Calculated properties

| Formula | Symmetry | System | Method | Calculated VBM–CBM gap [eV] | expt. |
|---|---|---|---|---|---|
| MoWNbSi6 | Fmm2 | - | DFT-PBEsol | 0.00 | - |
| Pb2SSe | P4/nmm | - | HSE06@PBE | 0.67 | PbS0.5Se0.5 (alloy, Fm-3m): band gap 0.33 eV (300 K) |
| rock-salt SrO | Fm-3m | - | revPBE+D3(BJ) | 3.43 | band gap 5.8 eV |
| TiN | Fm-3m | same cell size and shape as HfN | WC | 0.00 | unstrained TiN (phase not stated): band gap 0 eV (metallic, no gap) |
| YTaO4 | P21/c | - | HSE06@PBE | 5.63 | YTaO4 (P2/c): optical gap 5.1 eV (at an unstated temperature, from absorption and luminescence, on a powder) |
| Ba2BiTaS6 | Fm-3m | - | HSE06@PBE | 2.03 | - |
| HfWO4 | P-421m | - | DFT-PBE | 0.00 | - |
| cubic perovskite SnCaO3 | - | - | MS2 | 2.19 | SnCaO3 (orthorhombic perovskite, Pnma): band gap 4.4 eV |
| MgZnO2 | Pmn21 | -1.6% uniaxial strain along [001] | DFT-HSE06 | 3.38 | Mg0.5Zn0.5O (alloy): band gap 4.5 eV (film, metastable solid solution) |
| CuGe3Te4 | Cmmm | at 2 GPa | WC | 0.00 | - |
| Nb2ZrHfSe8 | P2/m | - | DFT-PBE | 0.00 | - |
| MoW3S4Se4 | P3m1 | biaxial ε_∥ = -3%, (0001) plane | GLLB-SC | 1.16 | - |
| GaTlZnO4 | R3m | at 3 GPa | revPBE | 0.58 | - |
| PbGeSi14 | P-42m | - | SCAN | 0.21 | - |
| Hf6VSiC4 | P-6m2 | on the lattice of Ti6VSiC4 | DFT-r2SCAN | 0.00 | - |
| Sc2InGaAl2N6 | C2 | C2 order with 57% unlike pairs | DFT-PBE | 2.24 | - |